First-principles data

| Compound | Symmetry | Case | Functional | Remark | Result | measured |
|---|---|---|---|---|---|---|
| Cs₂TiBrICl₄ | I4mm | - | DFT (LDA) | - | V/N 29.2 A^3/atom | - |
| 3R-MoS2 | R3m | neutral Mo-on-S antisite (site 2 of 2), under -1% of biaxial strain in the (0001) plane, 36-atom cell, Mo-rich | DFT (LDA) | doubtful: it includes the strain energy of another functional's geometry | ΔE_f 3.59 eV | - |
| ZrGe₃Si₂N₈ | Imm2 | point defect Bi_Ge (6-fold site), substituted fraction x = 1/6 | DFT-PBE | - | unit-cell parameter a 5.913 angstrom; b 6.072 angstrom; cell parameter along the c axis 8.440 angstrom; average distance from the dopant site to its 6 nearest neighbors 2.267 angstrom; lattice volume change on a per-atom basis 5.192 % | - |
| Fe₃Ni₂ | Fmmm | (010) surface, 3.8 Å thick | DFT-PBEsol | - | electronic density of states near the Fermi level (within about 0.2 eV) 1.147 states/eV per atom; spin polarization near the Fermi level -66.00 %; maximum site-projected spin moment 2.762 μB | - |
| HfGe | P-3m1 | point defect As_Ge, As doping level: 12.5% | DFT-PBE | - | electronic density of states near the Fermi level (within about 0.4 eV) 0.585 states/eV per atom | - |
| SnSi₂ | C2/m | - | MACE-MPA-0 (machine-learned potential) | - | V/N 24.9 A^3/atom | - |
| SrCa₂F₆ | I4/mmm | (100) surface, 7.8 Å thick | PBE+D3(BJ) | doubtful: it includes the strain energy of another functional's geometry | surface energy per unit area 0.74 J m⁻² | - |
| rhombohedral perovskite LaGaO₃ | - | (11-20) surface, 5.6 Å thick | revPBE+D3(BJ) | doubtful: it includes the strain energy of another functional's geometry | surface energy per unit area 1.33 J m⁻² | - |
| ScAlO₃ perovskite | - | - | MS2 | - | theoretical minimum direct band gap 5.243 eV | - |
| NbNi3 | Pmmn | (100) surface, 4.2 Å film | DFT-PBEsol | - | surface energy per unit area 2.45 J m⁻² | - |
| Cd2SSe | P3m1 | Cl substituting for S, 1 in 9 | SevenNet-l3i5 (machine-learned potential) | - | substitution energy E_sub -0.47 eV | - |
| CoWP | Pnma | - | DFT-PBEsol | - | unit-cell parameter a 5.738 angstrom; b 3.711 angstrom; cell parameter along the c axis 6.684 angstrom; ρ 12.78 g/cm^3; mean nearest-neighbour (NN) spacing 2.236 angstrom; minimum interatomic distance 2.169 angstrom | - |
| 1T-HfS₂ | - | with -1% equibiaxial strain applied parallel to (0001) | DFT (LDA) | - | theoretical widest band gap in the vicinity of the Fermi level 0.716 eV; theoretical E_LUMO − E_HOMO 0.716 eV | unstrained HfS2 (1T octahedral layered, P-3m1): band gap = 1.96 eV |
| Ni3In2Bi2 | C2/m | (001) surface, 5.1 Å film | PET-OMat-S (machine-learned potential) | - | surface energy per unit area 0.64 J m⁻² | - |
| Ru2PtCoAl2 | P4mm | - | DFT-PBE | - | unit-cell parameter a 2.914 angstrom; cell parameter along the c axis 9.548 angstrom; ρ 10.45 g/cm^3; mean nearest-neighbour (NN) spacing 2.550 angstrom; minimum interatomic distance 2.516 angstrom | - |
| PtZnSn₂ | P-3m1 | (10-10) surface, 3.8 Å thick | DFT-PBE | - | E_vac − E_F 4.24 eV | - |
| Sb₄Te₅Se | P1 | point defect As_Te (site 2 of 5), substituted fraction x = 1/20 | DFT-PBEsol | - | unit-cell parameter a 4.204 angstrom; b 7.279 angstrom; cell parameter along the c axis 10.17 angstrom; average distance from the dopant site to its 3 nearest neighbors 2.754 angstrom; lattice volume change on a per-atom basis -1.380 % | - |
| 3C-SiC | - | (110) surface, 7.8 Å film with H-terminated surfaces | HSE06@PBE | - | theoretical bandgap energy 3.04 eV | bulk SiC (3C, F-43m): band gap = 2.3 eV (indirect) |
| diamond-cubic Ge | Fd-3m | - | RPBE | - | V/N 24.8 A^3/atom | volume = 22.64 Å³/atom (298 K, diffraction) |
| HfZrCN | R3m | point defect Pb_Hf, substituted fraction x = 1/7 | PET-OMat-S (machine-learned potential) | - | substitution energy E_sub 7.28 eV | - |
| TaMoS₂Se₂ | P3m1 | neutral point defect S_Se (next to 3 Ta), 24-site supercell | PBE+D3(BJ) | - | electronic density of states near the Fermi level (within about 0.4 eV) 0.353 states/eV per atom | - |
| YNbO₄ | P2/c | (010) surface, 10.8 Å thick | DFT-PBE | - | CBM depth below vacuum 3.64 eV | - |
| GaAl₄AsSb₄ | P1 | point defect Pb_Al (site 1 of 4), substituted fraction x = 1/12 | DFT-r2SCAN | - | unit-cell parameter a 4.361 angstrom; b 6.102 angstrom; cell parameter along the c axis 11.41 angstrom; average distance from the dopant site to its 4 nearest neighbors 2.897 angstrom; lattice volume change on a per-atom basis 2.524 % | - |
| Ti₃VO₈ | C222 | - | DFT-r2SCAN | - | theoretical bandgap energy 0.00 eV | - |
| CuAlCr₄S₈ | F-43m | neutral point defect V_S (next to 1 Al and 3 Cr), pure-element reservoirs, 28-atom supercell | PET-OMat-S (machine-learned potential) | - | ΔE_f 3.42 eV | - |
| Bi₂RuFeO₆ | R3 | - | DFT-PBEsol | - | E_f -1.15 eV atom⁻¹ | - |
| ScInN₂ | R-3m | - | DFT-r2SCAN | - | theoretical bandgap energy 1.45 eV | - |
| NiSb₂Te₄ | R-3m | 2D sheet, 1-layer slab | vdW-DF-C09 | - | electronic density of states near the Fermi level (within about 0.2 eV) 0.728 states/eV per atom | - |
| rutile SnO₂ | - | (001) surface, 4.8 Å thick | SevenNet-0+D3(BJ) (machine-learned potential) | - | surface energy per unit area 2.10 J m⁻² | - |
| Ru₃Rh | Pm-3m | - | PET-OMAD-S (machine-learned potential) | - | E_f 0.10 eV atom⁻¹ | - |
| Sr₂CaMgF₈ | I4/mmm | - | PBE+D3(BJ) | - | V/N 14.4 A^3/atom | - |
| Li2IrReO6 | R-3 | neutral Re vacancy, 40-atom cell, from the pure elements | DFT-PBEsol | doubtful: it includes the strain energy of another functional's geometry | ΔE_f 7.32 eV | - |